rigid-ion Morse (force field) predicts that Mg3Zn2O5 (R-3m) (at 8 GPa) has a volume of 9.0 Å³/atom.

PBEsol gives Al₂O₃ (alumina) (R-3) a computed band gap of 5.81 eV. When Al2O3 (phase not stated) is measured, the band gap is 9.0 eV (approximate).

LDA predicts that intermetallic FeCo₂Ni₃ (P2/m) (+1% isotropic strain within the (001) plane) has a volume of 10.3 Å³/atom.

vdW-DF-C09 predicts that the strontium zirconium hafnium oxide Sr₂ZrHfO₆ (P4mm) (remark: doubtful: it includes the strain energy of another functional's geometry) has an energy per atom referenced to the Amm2 structure of 0.40 meV per atom.

PET-OMat-S (machine-learned potential) predicts that the lead calcium hydride PbCaH₄ (Pmn2₁) has a lowest Γ-point phonon frequency excluding acoustic modes (imaginary reported as negative) of 26.05 cm⁻¹.

PET-OMat-S+D3(BJ) (machine-learned potential) gives Sn₂S₃Se (P3m1) (+2% biaxial strain parallel to (0001), zero out-of-plane strain) a ΔE vs. the undeformed cell of 8.138 meV per atom and a mean in-plane stress σ_∥ (positive = tensile) of 2.671 GPa.

LDA gives NiPSe3 (R3) (-1.5% biaxial strain in the (0001) plane) a total magnetic moment per atom of 0.00 μB/atom.

optB86b-vdW predicts that MoWS₂Se₂ (P-6m2) (+1.2% isotropic strain within the (0001) plane) has a computed band gap of 0.38 eV. In experiments on MoWS2Se2 (alloy, P63/mmc), the optical gap is 1.74 eV (nanostructure, UV-Vis absorbance).

PET-MAD-S 1.6 (machine-learned potential) predicts that the tantalum selenide Ta₂Se₅ (P2/m) has a volume of 28.4 Å³/atom.

r2SCAN+rVV10 gives ThTi₂O₆ (thorium titanate) (C2/c) (uniaxial [010] strain of -0.5%) an average electron effective mass of 2.92 m0.

PBE+U gives VCu₂SiO₅ (P2₁) a volume of 11.0 Å³/atom.

PBEsol gives Cu₂Ca₃O₄Cl₂ (I4/mmm) (uniaxial [001] strain of -2.4%) a density of states within about 0.4 eV of the Fermi energy of 0.144 states/eV per atom, a ΔE vs. the undeformed cell of 1.748 meV per atom and a uniaxial tensile stress (negative in compression) of -1.856 GPa.

PET-OMAD-S (machine-learned potential) gives PbTi₂C MAX phase (+0.75% isotropic strain within the (0001) plane) a volume of 15.4 Å³/atom.

PBEsol predicts that ilmenite-type LiNbO3 (R-3) has a computed direct gap E_g,dir of 3.957 eV. Experimentally, LiNbO3 (R3c) has a smallest direct gap of 3.8 eV (single crystal, optical absorption).

PBE+D3(BJ) predicts that the titanium molybdenum rhenium sulfide TiMo₂ReS₈ (P3m1) has a unit cell dimension a of 3.195 Å, a unit-cell edge length c of 23.62 Å, a D_calc of 5.426 g/cm^3 and an average nearest-neighbor distance ⟨d_NN⟩ of 2.400 Å.

SevenNet-0 (machine-learned potential) predicts that the strontium scandium bismuth oxide Sr₂ScBiO₆ (P4/mmm) has a lowest Γ-point phonon frequency excluding acoustic modes (imaginary reported as negative) of -88.99 cm⁻¹.